DFT results

formula & space group & case & experiment & functional & remark & result \\
\hline
Li$_2$BaPH & Cmcm, No. 63 & - & - & SevenNet-0 (machine-learned potential) & - & enthalpy of formation -0.75 eV/atom \\
Ta2Pd3Au4 & C2/m & - & - & PET-MAD-S 1.6 (machine-learned potential) & - & volume 16.3 Å3/atom \\
NiGe & Pm$\bar{3}$m, No. 221 & - & - & DFT (r2SCAN) & - & density of states N(E) averaged over approximately E$_F$ ± 0.2 eV 0.458 states/eV per atom; mean magnitude of the group velocity on the Fermi surface 6.697 10⁵ m/s; Hill shear modulus 9.90 GPa; Young's modulus (Voigt–Reuss–Hill average) 29.08 GPa; polycrystalline Poisson's ratio ν (Hill average) 0.468; polycrystalline longitudinal elastic wave velocity v$_l$ 4.396 km/s \\
Mg$_3$Nb$_6$O$_{11}$ & P$\bar{3}$m1, No. 164 & +0.75% biaxial strain in the (10-10) plane & - & LC-ωPBE & - & calculated band gap E$_g$ 6.39 eV \\
VPt$_3$Se$_6$Te$_2$ & P3m1, No. 156 & - & - & sX-LDA & - & total magnetic moment per atom 0.14 Bohr magnetons per atom \\
γ-MnS & - & at 0.5 GPa & - & DFT-PBEsol & not the ground state & orbital moment of the most magnetic element 0.004 Bohr magnetons \\
HfZrSiO$_6$ & P3m1, No. 156 & - & - & HSEsol & - & calculated band gap E$_g$ 3.80 eV \\
La2YBiTe2 & Imm2 & +1.2% uniaxial strain along [001] & - & DFT (r2SCAN) & - & longest Te–X distance (X = first-shell neighbor) 3.298 angstrom; average transverse strain -0.392 % \\
Hf$_2$TaSi$_2$Ge & Cmmm, No. 65 & - & - & DFT (r2SCAN) & - & enthalpy of formation -0.36 eV/atom \\
V$_4$N$_3$ & I4/mmm, No. 139 & on the lattice of Nb4N3 & - & PBEsol+DMFT & - & largest long-lived d-shell local moment in the paramagnetic state 1.068 Bohr magnetons; largest instantaneous d-electron local moment 2.054 Bohr magnetons; quasiparticle mass renormalisation 2.173 \\
Y2MoO6 & Ccce & - & - & PET-OMat-S (machine-learned potential) & without LO-TO splitting & highest Γ-point phonon frequency 797 1/cm \\
MnCoGe & Pnma & +3.38% shear strain between [100] and [001] & unstrained MnCoGe (Pnma): saturation moment per atom 1.29 μB (polycrystal, 2 K, magnetometry to 7 T) & DFT-PBEsol & - & total magnetic moment per atom 1.21 Bohr magnetons per atom \\
Pb$_3$CdSnTe$_5$ & R3m, No. 160 & +0.8% biaxial strain in the (0001) plane & - & DFT (r2SCAN) & - & unit-cell parameter a 4.570 angstrom; lattice parameter c 55.03 angstrom; density 7.459 g/cm3; mean NN distance 3.189 angstrom; shortest bond length from Cd to its first coordination sphere 3.100 angstrom; longest Cd–X distance (X = first-shell neighbor) 3.103 angstrom \\
AgNi$_2$IO$_6$ & R3, No. 146 & -2% biaxial strain in the (0001) plane & - & DFT-PBEsol & not the ground state & highest spin magnetic moment among all atomic sites 1.544 Bohr magnetons; strain energy 7.194 meV/atom; average in-plane stress (tensile positive) -5.100 GPa \\
ordered NaCd$_{0.5}$Zn$_{0.5}$F$_3$ & Fm$\bar{3}$m, No. 225 & - & - & hybrid DFT (HSE06) & doubtful & directionally averaged hole effective mass (harmonic mean) 0.988 m0 \\
C$_3$H$_5$ClN$_2$Se & P2$_1$/c, No. 14 & - & - & r2SCAN+rVV10 & - & calculated band gap E$_g$ 4.08 eV \\
Mo$_2$GaC MAX phase & - & - & - & PET-MAD-S 1.6 (machine-learned potential) & - & volume 13.3 Å3/atom \\
Hf$_2$ZrN$_2$ & R3m, No. 160 & at 5 GPa & - & LAK & - & density of states N(E) averaged over approximately E$_F$ ± 0.2 eV 0.264 states/eV per atom \\
AlSeCl & Pmmn, No. 59 & - & - & HSE06+D3 & - & absorption edge at α = 10 μm⁻¹ 4.384 eV; optical reflectance for 589 nm light 15.48 %; real part of the complex refractive index at 589 nm 2.297; imaginary part of the refractive index at 589 nm 0.000; real part of the complex refractive index at 193 nm 2.271; imaginary part of the refractive index at 193 nm 0.767 \\
CIF$_3$ & Cmc2$_1$, No. 36 & +0.75% biaxial strain in the (010) plane & - & rev-vdW-DF2 & - & strain energy 0.035 meV/atom; average in-plane stress (tensile positive) 0.089 GPa \\
WNb$_3$S$_7$Te & Pm, No. 6 & +1.2% biaxial strain in the (001) plane & - & rev-vdW-DF2 & - & volume 20.4 Å3/atom \\
TaMnIr$_2$ & P4/mmm, No. 123 & spins parallel & - & OFR2 & - & volume 14.3 Å3/atom \\
SnSi$_6$C$_7$ & Imm2, No. 44 & - & - & PET-OMat-S (machine-learned potential) & - & enthalpy of formation -0.07 eV/atom \\
Ru$_4$AuGa$_5$ & P4/mmm, No. 123 & - & - & DFT-PBEsol & - & volume 13.9 Å3/atom \\